Computed values

We ran HSE06-D3(BJ)//r2SCAN+rVV10 on the reaction WF6 → WF5* + F* (opening one of the surface's Si-N bonds) on amorphous Si3N4 with 4.3 NH2 and 4.3 NH per nm² (1.16 nm² cell) (remark: r2SCAN+rVV10 missed its lab check on barriers; a higher saddle may lie on the way; an unconfirmed saddle; its edge-sharing tetrahedra may be unusually reactive; one patch of a glass that a learned potential made; the adsorbed molecule has a nearly broken bond; the slab has a lower form) and found that its activation barrier relative to the adsorbed state is 0.77 eV.

When an isolated neutral C–Ca atom pair (lowest electronic state found, head-on collision, by centre-of-mass energy) is calculated with scalar-relativistic LDA (remark: not checked against measurements), the internuclear separation at closest approach for E = 1 eV is 1.414 angstrom, the internuclear separation at closest approach for E = 3 eV is 1.306 angstrom, the internuclear separation at closest approach for E = 10 eV is 1.120 angstrom, the internuclear separation at closest approach for E = 30 eV is 0.930 angstrom, the internuclear separation at closest approach for E = 100 eV is 0.722 angstrom and the internuclear separation at closest approach for E = 300 eV is 0.518 angstrom.

When a C atom (in C3H7O; bonded to 3 H and C; one of 2 alike) of reacted acetone (turned into C3H7O (with H from the slab, on Si)) on Si(100)-(2×1) with two H atoms per dimer, one at each end (coverage 0.85 per nm²) is calculated with PBEsol ΔSCF on r2SCAN+rVV10 geometries (remark: not checked against measurements; other products may be lower), the core-level C 1s binding-energy shift (relative to C bonded to 3 H and C in gaseous acetone) is -1.68 eV.

When F2 adsorbed on fluorinated monoclinic HfO2(-111), with 18.3 F per nm² (coverage 0.76 per nm², intact) is calculated with r2SCAN+rVV10 (remark: the surface is metastable, as it has a lower form; at best metastable, as a reacted form is lower in r2SCAN+rVV10), the total Bader charge summed over the adsorbate atoms, net of nuclear charge is -0.01 e and the vacuum level shift upon adsorption is -0.07 eV.

When a tetragonal P4mm KNbO3(001) slab between two TiC(001) contacts held at the same potential (17 cation planes thick, ending in NbO2, rock-salt TiC strained to fit the film, abrupt single-domain model) is calculated with r2SCAN+rVV10 (remark: not checked against measurements), the electrode ε2 (lower principal value, matched to film, tensile +) is -8.1 % and the max. principal electrode strain for lattice matching to the film (tensile > 0) is -8.1 %.

We ran DFT-PBEsol on the band of the S-H stretch of SH bonded to Zn (mixed with the S-H stretch of SH2 bonded to Zn; the higher in wavenumber of 2 such; one mode per cell) on zinc-blende ZnS(110), with one H2S for each top Zn, a third of them split into SH and H (1.2 nm² cell) and found that its ν̃_harm is 2580 cm^-1.

We ran r2SCAN+rVV10 on adsorbed Ag cluster of size n = 2 on Ru(0001) (lowest form found, unreacted with the surface) (remark: this method missed its lab check; the program warned about an electronic state) and found that its energy per atom to break the cluster up completely into isolated adatoms on the surface is 0.06 eV, its energy required to detach a single atom from the cluster onto the bare surface as an isolated adatom is 0.12 eV, its formation energy per atom with respect to bulk metal is 0.10 eV and its cluster binding energy per atom with respect to atoms in vacuum (> 0 if bound) is 3.07 eV.

When Mg-doped antipolar orthorhombic Pbca Hf0.5Zr0.5O2 with 3.12% Mg on the cation sites and 1.56% charge-compensating O vacancies on the O sites (clamped to the polar phase's (111) plane at +2% biaxial strain, in its own lowest orientation, one quasi-random Zr16Hf15MgO63 cell) is calculated with DFT-PBEsol (remark: not checked against measurements), the relative energy with respect to the ferroelectric Pca2_1 film is -0.1 meV per formula unit.

We ran ωB97M-V//ωB97X-D3(BJ) on gas-phase IrH(PF3)2⁺ production via e⁻ + IrH(PF3)3 → IrH(PF3)2⁺ + PF3 + 2e⁻ (remark: not checked against measurements) and found that its 0 K thermochemical threshold energy is 10.01 eV.

We ran PBEsol on HSE06 geometries on the H_i–Sn_Si pair in α-quartz O2Si [P3_221] (charge 0, spin 1/2, about C1 symmetry) and found that its net spin magnetization summed over all H sites is 0.00 electrons, its net spin magnetization summed over all O sites is 0.53 electrons, its net spin magnetization summed over all Si sites is 0.02 electrons and its net spin magnetization summed over all Sn sites is 0.45 electrons.

We ran rev-vdW-DF2 on C2H5 overlayer on Rh(111) (1.01 nm² cell) and found that its E_f per adsorbate at 7.0 nm⁻² (average, referenced to CH4(g) and H2(g)) is 1.20 eV, its E_f per adsorbate at 7.9 nm⁻² (average, referenced to CH4(g) and H2(g)) is 1.39 eV and its E_f per adsorbate at 8.9 nm⁻² (average, referenced to CH4(g) and H2(g)) is 1.63 eV.

We ran CCSD(T)//PBE0-D3(BJ) on the gas-phase reaction RuCpI(CO)2 → RuCp(CO)2 + I (remark: not checked against measurements) and found that its BDE_298 is 247.6 kJ mol⁻¹.

When an O atom (bonded to 2 In and 1 Zn; 3.89 Å from the defect) at an O vacancy holding one H (charge +1; as H on metal; the missing O was bonded to 2 In and 1 Ga; nearest metals Ga at 1.7 Å, In at 2.1 Å, Zn at 3.3 Å, In at 3.4 Å and In at 3.6 Å) in low-density a-InGaZnO4 (ρ = 4.75 g/cm³) is calculated with DFT-r2SCAN (remark: not checked against measurements; a learned potential made the glass; includes a lasting rearrangement of the glass; without the cell's charged background, about 0.2 eV higher per unit of positive charge; with the core hole its sign may differ), the initial-state chemical shift of the O 1s binding energy from its mean in the defect-free film is 0.30 eV and the change in the atom's initial-state O 1s binding energy on introducing the defect is 0.24 eV.

We ran harmonic transition-state theory on RPBE//rev-vdW-DF2 on the reaction Al(C2H5)Cl2* → Al(C2H5)Cl* + Cl* on Al-terminated θ-CuAl2(001) and found that its log10 k_fwd (s⁻¹) at 200 °C is 10.8, its log10 k_fwd (s⁻¹) at 300 °C is 11.2, its log10 k_fwd (s⁻¹) at 400 °C is 11.5, its log10(k_rev/s⁻¹) at 300 °C, per site at unit coverages is 10.6 and its log10 of the reactive uptake coefficient per gas-surface collision at T = 300 °C is -0.1.

When the aqueous cleavage of the Si-H bond of Si(GeH3)2(SiH3)-H (a cluster model of SiGe) by F⁻ (3 further explicit waters, etchant at 1 mol/L, associative path) is calculated with ωB97M-V/SMD//B3LYP-D4 (remark: this method missed its lab check; the change with temperature is unreliable), the activation free energy at 80 °C (largest rise from the reactants or any earlier minimum) is 140.7 kJ mol⁻¹ and the log10 of the per-bond transition state theory rate in s⁻¹ at 80 °C in 1 M etchant is -7.9.

When gadolinium substituting for aluminum at the 180-degree domain wall on (11-20) in wurtzite AlN (the armchair inversion boundary, charge 0, one defect per 107 Å² of wall) is calculated with r2SCAN+rVV10, the shortest bond length of Gd at its most favorable position at the domain wall is 2.18 angstrom, the Bader atomic charge of Gd in the minimum-energy configuration at the domain wall is 1.86 e, the distance from Gd to its nearest bonded neighbour in the preferred domain is 2.18 angstrom and the QTAIM (Bader) net charge of Gd in its favored domain is 1.86 e.

When one Sb atom on free-standing monolayer GaS with one S vacancy in the upper face is calculated with r2SCAN+rVV10 (remark: this method missed its lab check; may not be converged), the maximum binding energy over all sites, relative to the free atom (positive = bound) is 2.87 eV, the transition-state energy relative to the isolated atom, for passage through the sheet is 1.16 eV, the relative energy of the deepest site (zero: Sb atom in its bulk) is -0.08 eV, the transition-state energy for passing through the sheet, relative to bulk Sb is 3.95 eV, the lowest-energy-site energy with respect to an adatom on the pristine monolayer is -2.70 eV and the transition-state energy of through-layer migration, adatom on the pristine layer as reference is 1.34 eV.

When a rutile cell of 8 TiO2 formula units with substitution of 1 Sb for Ti and 1 N for O (lowest arrangement found, stress-free, space group Imm2, the ideal rutile cell's axes a ≤ b) is calculated with DFT (LDA) (remark: the same calculation in r2SCAN+rVV10 missed its lab check; functionals disagree on how polar it is; undoped rutile TiO2 comes out much too soft), the soft-mode frequency along the a axis is 79 cm^-1, the soft-mode frequency (E ∥ b) is 79 cm^-1, the wavenumber of the soft transverse optical phonon polarised along c is 93 cm^-1, the fraction of the a-axis ionic permittivity due to the soft mode is 0.42, the relative contribution of the soft mode to the lattice dielectric constant along b is 0.42 and the c-axis soft-mode contribution normalized to the c-axis ionic dielectric constant is 0.53.

When the intermediate in the aqueous cleavage of the Si-H bond of Si(OSiH3)3-H (a cluster model of silicon's native oxide) by water (helped by NH3) (3 further explicit waters, etchant at 1 mol/L, associative path; at this point: adduct) is calculated with ωB97M-V/SMD//B3LYP-D4, the bond order (Wiberg) of the Si–H linkage to the departing fragment is 0.79, the IAO charge on the central Si atom is 1.61 e and the IAO partial charge of the leaving hydrogen atom is -0.25 e.

We ran rev-vdW-DF2 on the surface dissociation step C2H2* + * → CHC* + H* on Co/Si-terminated CoSi(100) (remark: not checked against measurements) and found that its reaction energy for separately adsorbed reactants and products is 0.60 eV.

We ran r2SCAN+rVV10 on rescaled rev-vdW-DF2 geometries on Al in place of one Mo atom in the top plane of the stepped Mo(321) surface (remark: the same calculation in rev-vdW-DF2 missed its lab check on pure metals) and found that its substitutional energy of Al at the Mo site (μ_Al and μ_Mo from the pure solids) is -1.58 eV and its segregation energy E_seg with respect to the same type of site at a depth of 4.0 Å (negative if this site is favoured) is -1.02 eV.

We ran r2SCAN + Boltzmann transport with a constant relaxation time on michenerite (BiPdTe) (r2SCAN structure) (remark: this method missed its lab check on Hall coefficients for a constant mean free path; without dispersion, so weakly bound layers or chains may lie too far apart; the mean Hall coefficient's sign depends on the scattering that is assumed) and found that its ordinary Hall effect (OHE) coefficient at 295 K (weak field, negative for electrons) is -1.99 ×10⁻¹⁰ m³/C.

When H at an interstitial site in a-Ga2O3 (charge -1, with H bonded to Ga at 1.62 Å, Ga at 1.90 Å, and 2.44 Å from the nearest O) is calculated with DFT-r2SCAN (remark: a learned potential made the glass; this method's wavenumbers just missed their lab check), the frequency of the highest harmonic H mode is 1711 cm^-1 and the Bader charge on H is -0.45 e.

We ran r2SCAN+rVV10 on one Cs atom on free-standing monolayer 1H-WSe2 with two Se vacancies, one in each face and as close as they can be (at the transition state for passing through) and found that its E_def(sheet) is 5.99 eV.

When SiMe2(NMe2)2 adsorbed on AlN(0001), with NH2 on three in four of the top Al atoms and NH3 on the rest (coverage 1.00 per nm², intact) is calculated with r2SCAN+rVV10 (remark: the slab has an unscreened polarization field), the minimum non-bonding separation of adsorbate H from surface N is 2.61 angstrom, the largest change in d(Si–N) from the free to the adsorbed molecule is 0.034 angstrom, the largest change in d(C–N) from the free to the adsorbed molecule is 0.015 angstrom and the largest change in d(C–H) from the free to the adsorbed molecule is 0.013 angstrom.

When an O atom (bonded to 2 In and 3 Zn at 2.06 to 2.23 Å) in amorphous indium zinc oxide with an atomic In:Zn ratio of 1:3 (defect-free, quenched sample 2) is calculated with HSE06 on r2SCAN geometries (remark: such values missed their lab check; a learned potential made the glass), the NQCC C_Q for ¹⁷O is -1.43 MHz.

When diffusion of the Al vacancy along the Σ5 (310)[001] symmetric tilt grain boundary in CsCl-type RuAl is calculated with RPBE (remark: not checked against measurements; not relaxed in its magnetic state), the segregation energy referenced to the identical defect in bulk RuAl (negative values favor segregation) is -1.11 eV.

When TiSi2(s) formation via TiI4(g) + 2 SiH4(g) → TiSi2(s) + 2 H2(g) + 4 HI(g) is calculated with optB88-vdW//rev-vdW-DF2 (remark: this method missed its lab check, putting depositions too far uphill), the electronic energy of reaction is 3.05 eV, the free energy of reaction, ΔGr, at 200 °C and a partial pressure of 1 bar for each gas is 1.21 eV, the free energy of reaction, ΔGr, at 300 °C and a partial pressure of 1 bar for each gas is 0.87 eV and the free energy of reaction, ΔGr, at 400 °C and a partial pressure of 1 bar for each gas is 0.52 eV.

When the surface dissociation step HCHO* + * → CH2* + O* on Al/Ir-terminated IrAl(110) is calculated with optB88-vdW//rev-vdW-DF2 (remark: not checked against measurements), the reaction energy for separately adsorbed reactants and products is -0.39 eV.

We ran transition-state theory on r2SCAN+rVV10 on the reaction Si-OH + HCl → Si-Cl + H2O of one molecule with one Si-OH bond in SiO2 (amorphous, Si:OH = 6:1, model formula Si36O75H6) (at one 1.61 Å bond picked for a low transition state, with the attacked Si bonded to 4 O, and the leaving O to 1 H and 1 Si at an angle of 125° to the bond) (remark: not checked against measurements; the glass is a bond-switching model; the highest of 2 saddles; no tunnelling or back reaction) and found that its log10(A/s⁻¹) at 25 °C (ZPE term included in A) is 11.2, its lg k at 400 °C (rate constant k in s⁻¹, reactant molecule already beside the bond) is 4.6, its log₁₀ of the pseudo-first-order rate constant per bond in s⁻¹, in equilibrium with gas at 1 bar and 400 °C is -0.3, its log10(A/s⁻¹) at 400 °C (ZPE term included in A) is 11.5, its lg k at 900 °C (rate constant k in s⁻¹, reactant molecule already beside the bond) is 7.6 and its log₁₀ of the pseudo-first-order rate constant per bond in s⁻¹, in equilibrium with gas at 1 bar and 900 °C is 2.0.

We ran rev-vdW-DF2 with spin-orbit coupling on few-layer WSe2 (N = 3) in the AbA CaC AbA configuration (sites lettered from the bottom, anions in capitals, doped by two symmetric gates, carriers at 300 K, atoms held fixed) (remark: not checked against measurements) and found that its layer-resolved carrier fraction (layer 1 from the bottom, ne = 1×10¹³ cm⁻²) is 0.24, its layer-resolved carrier fraction (layer 2 from the bottom, ne = 1×10¹³ cm⁻²) is 0.52, its layer-resolved carrier fraction (layer 3 from the bottom, ne = 1×10¹³ cm⁻²) is 0.24, its layer-resolved carrier fraction (layer 1 from the bottom, ne = 3×10¹³ cm⁻²) is 0.27, its layer-resolved carrier fraction (layer 2 from the bottom, ne = 3×10¹³ cm⁻²) is 0.46 and its layer-resolved carrier fraction (layer 3 from the bottom, ne = 3×10¹³ cm⁻²) is 0.27.

When NTa2 (P-31m) is measured, the formation enthalpy is -270.7 kJ/mol (298.15 K, combustion bomb calorimetry). When NTa2 [P-31m] is calculated with DFT-r2SCAN, the formation energy is -1.0 eV/atom.